PBEsol predicts that ZnTh2TiP2N8 (C2, no. 5) has a volume per atom of 12 Å^3/atom.

r²SCAN+rVV10 predicts that BiCuSe2 (Pnma, no. 62) has a first-step gravimetric O2 capacity of 0.7 %.

Experimentally, CsSnI3 (Pnma) has a volume of 43.59 Å³/atom (300 K, diffraction). r²SCAN+rVV10 gives CsSnI3 (Pnma, no. 62) a volume per atom of 46 Å^3/atom.

r²SCAN+U+rVV10 fit to orders gives tetragonal BiCoO3 (P4mm, no. 99) a magnon band width W_mag (fit to spin configurations) of 78 meV, a Weiss constant from a fit to ordered spin states of -712 K and a magnon velocity from energy mapping of 31.0 km/s.